Ge2N2O [Cmc21], (010) surface, 11.6 Å film
functional: LDA
remark: doubtful: it includes the strain energy of another functional's geometry
γ_surf: 1.75 J m⁻²

MgZnO2 [Pmc21]
functional: HSEsol
calculated largest energy gap near the Fermi level: 3.739 eV
calculated E_gap (HOMO-LUMO): 3.739 eV
measured: MgZnO2 (alloy, P63mc): band gap = 4.5 eV (film)

CoNi3Si8 [Pmmm]
functional: LAK
remark: doubtful: it includes the strain energy of another functional's geometry
ΔE_f: -0.22 eV atom⁻¹

layered α-LiAlO₂, point defect Cd_Li, site fraction 1/16
functional: GGA-PBEsol
total spin moment per cell: 0.926 μB
largest local spin magnetic moment μ_spin: 0.190 μB

orthorhombic ordered Ge₀.₅Sn₀.₅O₂ [#65], (010)-oriented surface, 10.0 Å thick film
functional: HSE06@PBE
electron affinity χ: 6.29 eV

tetragonal Li₃Ti₈O₁₆ [#115], point defect V_O⁰ (site 2 of 4), 27-site supercell
functional: GGA-PBEsol
average nearest-neighbor outward relaxation at the defect site: 0.040 angstrom
max. displacement of host atoms: 0.054 angstrom

matlockite-type BaFCl
functional: PET-MAD-S 1.6 (machine-learned potential)
elastic stiffness coefficient c44: 19.73 GPa
Hill-averaged Poisson ratio: 0.308
aggregate compressional wave velocity V_P: 3.969 km s⁻¹
S-wave velocity of the polycrystalline material: 2.092 km s⁻¹
elastic Debye temperature θ_D: 243.3 K
measured: C44 = 20.4 GPa (sound velocities)

trigonal CdMg₅Se₆ [#156]
functional: SevenNet-0 (machine-learned potential)
Hill shear modulus: 18.33 GPa
Hill-averaged Young's modulus: 48.56 GPa
elastic stiffness coefficient c11: 73.57 GPa
elastic stiffness coefficient c12: 37.05 GPa
elastic stiffness coefficient c13: 30.42 GPa
elastic stiffness coefficient c33: 73.72 GPa